Simulation summary

Sb2SnTe4 (space group I-4m2), P = 4 GPa by LDA => volume 29.9 Å³/atom; vs expt.: Sb2SnTe4 (R-3m) at ambient pressure: volume 31.94 Å³/atom (diffraction)
Bi2GeTe4, 2D sheet, biaxial in-plane strain ε = +2% by PET-OMat-S (machine-learned potential) => lowest optical phonon at the zone centre (negative if imaginary) -40.99 cm⁻¹
AuGaLi (space group F-43m) by MACE-MPA-0 (machine-learned potential) (remark: without LO-TO splitting) => highest zone-center phonon frequency 289 cm-1
Cd2SSe (space group Pmn2_1), in the Sn2SSe lattice by r2SCAN+rVV10 (remark: without LO-TO splitting) => highest zone-center phonon frequency 244 cm-1
In2SSeTe (space group R3m) by PBE+D3 => density of states within about 0.2 eV of the Fermi level 0.261 states/eV per atom
AlAs2In2P (space group Cm), uniaxial [010] strain of +1.6% by LDA => mean electron effective mass 0.05 m_e
4H-carborundum (space group P6_3mc), +3% isotropic strain within the (0001) plane by GFN1-xTB (tight binding) => energy relative to the unstrained cell 29.45 meV/atom, mean in-plane stress, positive in tension 13.23 GPa
GeO8SiZn4 (space group I-4) by HSE03 => theoretical smallest direct gap 4.131 eV